Calculations on a two-dimensional structure of rhombohedral InGeTe3 (space group No. 148) (1-layer) with TM (remark: doubtful: it includes the strain energy of another functional's geometry) yield a formation energy from the elements of -0.17 eV/atom.
With rev-vdW-DF2, we obtain for PtNi2Te3S3 (space group R3) a formation energy from the elements of -0.33 eV/atom.
Calculations on an orthorhombic CuKO2(100) slab (space group No. 63) (thickness t = 6.7 Å) with HSE06 yield an average nearest-neighbor distance of 2.000 angstrom, a film thickness (nucleus to nucleus) of 4.402 angstrom and a shortest interatomic distance of 1.807 angstrom.
With r2SCAN, we obtain for an orthorhombic GaO(010) slab (space group No. 71) (thickness t = 4.0 Å) a specific surface energy of 0.50 J/m².
Calculations on monoclinic Cs4HCl2Br (space group No. 10) with r2SCAN yield a cell parameter a of 8.566 angstrom, a b-axis length of 4.949 angstrom and a length of lattice vector c of 8.581 angstrom.
With LDA, we obtain for Bi substituting for In in AgInTe2 (space group I-42d) (1 in 10) (remark: doubtful: it includes the strain energy of another functional's geometry) a substitution energy of 1.11 eV.
Calculations on a slab model of the (001) surface of DySe (with a thickness of about 12 Å) with PBEsol yield a cell parameter a of 4.072 angstrom, an average nearest-neighbor distance of 2.805 angstrom and a height difference Δz between the highest and lowest atoms of 8.830 angstrom.
With HSE06, we obtain for a V_Si× center (4-fold site) in orthorhombic SnGe2Si3N8 (space group No. 44) (28-atom supercell) (remark: doubtful: the cell, or its vacuum, may be too small for this result) a calculated largest gap near EF of 2.100 eV and a calculated E_LUMO − E_HOMO of 1.048 eV.
Calculations on a V_S× center (3-fold site) in tetragonal AlTa4S8 (space group No. 119) (26-atom supercell, referenced to the pure elements) with PET-OMAD-S (machine-learned potential) yield a formation energy E_f of 3.73 eV.
With r2SCAN, we obtain for a rhombohedral GaIn2AgSc4(10-10) slab (space group No. 166) (thickness t = 4.2 Å) a density of electronic states g(E) within roughly 0.2 eV on either side of the Fermi level of 0.948 states/eV per atom.
With LDA, we obtain for a tetragonal ZrY2As3(100) slab (space group No. 139) (thickness t = 8.0 Å) an E_vac − EF of 3.93 eV.
With HSE06, we obtain for orthorhombic RbPS3 (space group No. 71) a cell parameter a of 7.119 angstrom, a b-axis length of 8.920 angstrom and a length of lattice vector c of 9.426 angstrom. As measured, it has a = 6.953 Å (single crystal, 223 K, single-crystal X-ray diffraction, on the paper's own axes).
Calculations on a Mn_Ti center in tetragonal SnTaTi2 (space group No. 131) (1 in every 16 substituted) with r²SCAN+rVV10 (remark: doubtful: the cells may be in different spin or electronic states, so their differences needn't come from the stated change) yield a density of electronic states g(E) within roughly 0.4 eV on either side of the Fermi level of 1.065 states/eV per atom and a net magnetic moment of the simulation cell (spin only) of 8.443 Bohr magnetons.
With r2SCAN, we obtain for orthorhombic Nb3CAs (space group No. 63) a volume per atom of 14.8 A^3/atom.
Calculations on a two-dimensional structure of 2H-VSe2 (2-layer slab) with HSE03 yield a maximum spin magnetic moment on a single atom of 1.344 Bohr magnetons.
With r²SCAN-L, we obtain for a La_Nb center in B-Nb2O5 (1 in every 8 substituted) a net magnetic moment of the simulation cell (spin only) of 2 Bohr magnetons and a maximum spin magnetic moment on a single atom of 0.927 Bohr magnetons.